DFT-LDA run on TiSnTe4 (space group Imma, #74) finished: V/N = 29.2 Å^3/atom
r2SCAN meta-GGA run on BaMnIrAs2 (space group I-4m2, #119) finished: density of states within about 0.2 eV of the Fermi energy = 0.584 states/eV per atom, spin polarisation in the vicinity of the Fermi level = 39.87 %, highest spin moment of any atom = 3.541 Bohr magnetons
PET-MAD-S 1.6 (machine-learned potential) run on Ti2HfCN2 (space group Immm, #71) finished: V/N = 10.5 Å^3/atom
DFT (PBE) run on MgZnO2 (space group P4/mmm), -1.5% uniaxial strain along [100] finished: E_strain = 1.656 meV atom⁻¹, uniaxial tensile stress (negative in compression) = -3.619 GPa
MACE-MPA-0 (machine-learned potential) run on Ba3GeTe4 (space group Pm-3m, #221) finished: formation enthalpy = -1.24 eV per atom
PBE+D3(BJ) run on tetragonal LaOBiS2, +0.75% uniaxial strain along [110] finished: E_strain = 0.566 meV atom⁻¹, uniaxial tensile stress (negative in compression) = 1.072 GPa
GFN1-xTB (tight binding) run on Ga4As3Bi (space group Pmm2), +1.5% biaxial strain in the (001) plane, other dimensions held finished: E_strain = 3.939 meV atom⁻¹, average in-plane normal stress (+ tensile, − compressive) = 1.498 GPa
r2SCAN+rVV10 run on manganese(II) chloride (MnCl2) (space group C2/m, #12) finished: highest spin moment of any atom = 4.437 Bohr magnetons
DFT (PBE) run on As4SSe5, nanosheet (remark: doubtful) finished: direction-averaged hole mass m_h (harmonic mean) = 0.798 m₀
PET-OMAD-S (machine-learned potential) run on PbBe2Ge2 (space group P4/nmm, #129), +1.5% uniaxial strain along [100] finished: E_strain = 0.721 meV atom⁻¹, uniaxial tensile stress (negative in compression) = 0.893 GPa
DFT (PBEsol) run on PbSnSe2 (space group R-3m, #166) finished: V/N = 27.4 Å^3/atom
AM05 run on Cs2SrV4O12 (space group P4/mmm), -1.5% uniaxial strain along [001] finished: direction-averaged hole mass m_h (harmonic mean) = 2.502 m₀
DFT (PBEsol) run on Zr5CN4 (space group R-3m, #166), -0.8% biaxial strain in the (10-10) plane finished: calculated bandgap = 0.00 eV
DFT (PBEsol) run on Fe2PdNiB2 (space group Cm, #8) finished: shortest Ni–neighbor distance in the first coordination shell = 2.068 Å, longest center-to-vertex distance in the Ni coordination polyhedron = 2.132 Å
CHGNet 0.3.0 (machine-learned potential) run on NiCo3Si8 (space group Cmmm), +1.6% biaxial strain in the (010) plane finished: E_strain = 1.527 meV atom⁻¹, average in-plane normal stress (+ tensile, − compressive) = 1.394 GPa
r2SCAN meta-GGA run on Hg6S5Se (space group P3m1) finished: V/N = 26.6 Å^3/atom
HSE03 run on PbHgSe2, nanosheet, +0.75% biaxial strain in its plane finished: calculated minimum direct band gap = 0.835 eV
WC run on BaSrRu2O6 (space group Imm2), +2% biaxial strain in the (001) plane, other dimensions held finished: magnetic moment per atom = 0.34 Bohr magnetons per atom
GFN1-xTB (tight binding) run on Ga3Al4As7 (space group R3m, #160), R3m order with 29% unlike pairs (remark: without LO-TO splitting) finished: highest Γ-point phonon frequency = 362 1/cm
PBE+rVV10L run on PtTe (space group R-3m, #166), +2% biaxial strain in the (0001) plane finished: calculated bandgap = 0.00 eV [expt.: unstrained PtTe (R-3m): band gap = 0 eV (a metal, no gap)]
DFT-LDA run on GeGa2Te4 (space group R3m, #160), +1.6% biaxial strain in the (0001) plane, other dimensions held (remark: doubtful) finished: density of states within about 0.2 eV of the Fermi energy = 0.253 states/eV per atom
DFT (PBE) run on hafnium titanate (HfTiO4) (space group Pmmn, #59) finished: ρ_calc = 7.436 g/cc, avg. NN distance r_NN = 1.980 Å, a = 3.460 Å, unit-cell parameter b = 3.551 Å, length of lattice vector c = 10.55 Å, average distance from the Ti site to its 4 nearest neighbors = 1.950 Å [expt.: HfTiO4 (Pbcn): density = 7.21 g/cm³]
DFT (PBEsol) run on ScAlO3 (space group R3m), +2% uniaxial strain along [11-20], other dimensions held finished: calculated minimum direct band gap = 4.283 eV
DFT (PBE) run on TaNbN2 (space group P-6m2, #187) finished: incompressibility = 327 GPa
DFT (PBE) run on Ba2ZrVS6 (space group P-3m1, #164) finished: magnetic moment per atom = 0.05 Bohr magnetons per atom
DFT (PBEsol) run on Ga3AlP2As2 (space group P3m1, #156) finished: V/N = 21.4 Å^3/atom
DFT (PBEsol) run on ZrAuSiAs (space group P4/nmm, #129) finished: ρ_calc = 9.241 g/cc, avg. NN distance r_NN = 2.710 Å, a = 3.768 Å, length of lattice vector c = 9.902 Å, average distance from the Au site to its 8 nearest neighbors = 2.758 Å
PET-OMAD-S (machine-learned potential) run on Ge3SSeTe (space group Cm), +0.8% uniaxial strain along [001] finished: E_strain = 0.131 meV atom⁻¹, uniaxial tensile stress (negative in compression) = 0.242 GPa
rSCAN run on Zn2SSe (space group P4/mmm, #123) finished: density of states within about 0.2 eV of the Fermi energy = 0.111 states/eV per atom
DFT (PBEsol) run on Sn7Si5 (space group P3m1, #156), at 1 GPa finished: density of states within about 0.4 eV of the Fermi energy = 0.202 states/eV per atom
r2SCAN meta-GGA run on ZnCdGeSiO6 (space group R3, #146), +3% uniaxial strain along [0001], other dimensions held finished: E_strain = 4.386 meV atom⁻¹, uniaxial tensile stress (negative in compression) = 3.877 GPa
r2SCAN+rVV10 run on WMo3Te8 (space group Imm2) (remark: doubtful: it includes the strain energy of another functional's geometry) finished: formation enthalpy = -0.23 eV per atom